Pd5Mg in Cmmm
functional: PBEsol+DMFT
highest long-lived on-site d-electron moment in the paramagnetic (PM) phase: 0.065 μ_B
maximum instantaneous local moment of a d shell: 0.630 μ_B
quasiparticle mass enhancement: 1.103

Sn3Co6MnZr2 in Immm
functional: DFT (r2SCAN)
ρ_calc: 8.932 g/cm³
average nearest-neighbor distance ⟨dNN⟩: 2.635 Å
lattice parameter a: 4.367 Å
unit-cell parameter b: 6.163 Å
c: 13.08 Å
mean bond length between the Mn site and its 8 nearest neighbours: 2.626 Å

ZrVSe2Te2 in P3m1
functional: hybrid DFT (HSE06)
calculated bandgap: 0.0 eV

SnNa2TeO6 in R3
functional: DFT-PBEsol
V/N: 13 Å3/atom
observed: SnNa2TeO6 (P21/c): volume = 11.35 Å³/atom (diffraction)